With PET-OMat-S (machine-learned potential), we obtain for trigonal intermetallic Ru2NiAl3 [P-3m1] (2.5 GPa) a mean atomic volume of 12.8 Å³ per atom. Calculations on cubic mercury lead selenide HgPb3Se4 [P-43m] with DFT-LDA (remark: doubtful: the cell and its end members may not have kept one structure) yield a ΔE_mix vs. F-43m HgSe and F-43m PbSe of 31.92 meV/atom. Calculations on CaC2-type BaO2 (-0.75% [110] uniaxial strain) with DFT (r2SCAN) (remark: without LO-TO splitting) yield a top zone-centre optical mode of 910 1/cm. Experiment gives unstrained BaO2 (I4/mmm) a highest zone-centre phonon of 843 cm⁻¹ (powder, Raman). Calculations on tetragonal intermetallic Hf6MoWCo4 [I4/mmm] (lattice fixed to that of Al6MoWCo4) with DFT (r2SCAN) (remark: without LO-TO splitting) yield a top zone-centre optical mode of 297 1/cm. Calculations on monoclinic MnGaP2O8 [C2] with DFT (r2SCAN) yield a maximum atom-resolved spin moment of 3.341 Bohr magnetons. With LDA (VWN), we obtain for tetragonal intermetallic TiRuAuSn [I-4m2] a DOS within ~0.2 eV of E_F of 0.867 states/eV per atom and a mean magnitude of the group velocity on the Fermi surface of 2.390 10⁵ m/s. Calculations on tetragonal NaGaSiO4 [I-4] with MACE-MPA-0 (machine-learned potential) yield an E_form of -2.45 eV atom⁻¹. Calculations on tetragonal intermetallic FeCo4Al3 [P4/mmm] with DFT (PBEsol) yield a transverse sound velocity v_t of the polycrystalline aggregate of 4.006 km/s and a Debye temperature from elastic constants of 592.3 K.